DFT results

| compound | symmetry | system | functional | remark | result | expt. |
|---|---|---|---|---|---|---|
| indium tantalate (InTaO<sub>4</sub>) | Cmmm | applied [010]–[100] shear of +4.5% | PBEsol | - | wavenumber of the lowest-lying optical phonon at the Brillouin zone centre (negative if imaginary) 39.33 1/cm; ε<sub>∞</sub> (isotropic average) 5.067; directionally averaged long-wavelength refractive index 2.251 | - |
| HfTi<sub>2</sub>S<sub>4</sub>Se<sub>2</sub> | P-3m1 | - | r2SCAN+D3(BJ) | - | mean atomic volume 21.2 Å3/atom | - |
| Ti<sub>2</sub>GaN | R-3m | - | PBEsol | - | direction-averaged resistivity scaling figure of merit (ρ<sub>0λ</sub>) 15.93 10⁻¹⁶ Ω m²; product of resistivity and electron mean free path in the ab plane 16.42 10⁻¹⁶ Ω m²; ρλ product along [001] 15.04 10⁻¹⁶ Ω m²; ν (Hill average) 0.245; isotropic aggregate V<sub>P</sub> 7.204 km s⁻¹; transverse sound velocity v<sub>t</sub> of the polycrystalline aggregate 4.186 km s⁻¹ | - |
| ZrTiV4Mo6 | C2/m | - | r2SCAN+SOC | - | mean atomic volume 15.2 Å3/atom | - |
| FePt<sub>4</sub> | I4/m | - | PBEsol+SOC | - | density of electronic states g(E) within roughly 0.2 eV on either side of the Fermi level 1.227 states/eV per atom; largest atomic spin magnetic moment 3.072 μ_B; maximum absolute local orbital moment 0.038 μ_B | - |
| TaV<sub>2</sub>SiC<sub>4</sub> | P3m1 | (10-10) biaxial strain, ε = +1% | PBEsol | - | density of electronic states g(E) within roughly 0.2 eV on either side of the Fermi level 0.618 states/eV per atom; E(ε) − E(0) 2.653 meV/atom; average in-plane stress (σ<sub>xx</sub> + σ<sub>yy</sub>)/2 (tensile > 0) 3.598 GPa | - |
| BiGaS<sub>3</sub> | P2<sub>1</sub>/m | - | LDA | - | calculated band gap E<sub>g</sub> 1.21 eV | - |
| Hf<sub>3</sub>WC<sub>4</sub> | Pm-3m | - | LAK | - | calculated band gap E<sub>g</sub> 0.00 eV | - |
| Ta3HfV2C6 | P4mm | - | r2SCAN+SOC | - | density of electronic states g(E) within roughly 0.4 eV on either side of the Fermi level 0.443 states/eV per atom | - |
| silicon phosphide (SiP) | R-3m | (0001) biaxial strain, ε<sub>∥</sub> = +2%, ε<sub>⊥</sub> = 0 | HSE06+D3(BJ) | - | calculated minimum direct energy gap 2.340 eV | unstrained SiP (Cmc21): band gap 1.71 eV |
| Hg2SnGeSb4 | I-4 | - | HSE06 | - | E<sub>f</sub> 0.01 eV per atom | - |
| P2Se | P21/m | - | HSE06+D3(BJ) | - | calculated minimum direct energy gap 0.883 eV | - |
| MgZnTe<sub>2</sub> | P-4m2 | (100) biaxial strain, ε = +1% | PBEsol | without LO-TO splitting | highest phonon wavenumber at q = 0 (without LO–TO splitting) 272 1/cm | - |
| NbIrCo | P6<sub>3</sub>/mmc | at p = 8 GPa | LDA | - | density of electronic states g(E) within roughly 0.2 eV on either side of the Fermi level 0.737 states/eV per atom | - |
| LiYS2 | P4/mmm | - | PBEsol | - | mean atomic volume 19.6 Å3/atom | - |
| La<sub>4</sub>RuZn | Cmmm | - | mBEEF | - | density of electronic states g(E) within roughly 0.2 eV on either side of the Fermi level 1.403 states/eV per atom | - |